Crystal  Symmetry  System  measured  Theory  Mean atomic volume [Å³/atom]
MgCd2ZnO4  Pm  -  -  DFT-r2SCAN  13.9
Lu6Pb3O2  I4/mmm  -  -  DFT-PBEsol  22.5
SnSiGe2  P-4m2  -  -  SOGGA11  24.7
MgScCu2  P4/mmm  -  -  PET-OMat-S (machine-learned potential)  16.6
IrRhZnGa  F4̄3m, No. 216  biaxial ε∥ = +3%, (110) plane  -  DFT-HSE06  14.0
Cd₂SiO₄  I4̄2d, No. 122  -  -  PET-OMat-S (machine-learned potential)  14.4
NbS  Pm3̄m, No. 221  -  NbS (P-6m2): volume 15.55 Å³/atom (diffraction)  rMS-RPBEl  18.6
Y₃IrNi₂  P4/mmm, No. 123  -  -  DFT-PBEsol  18.8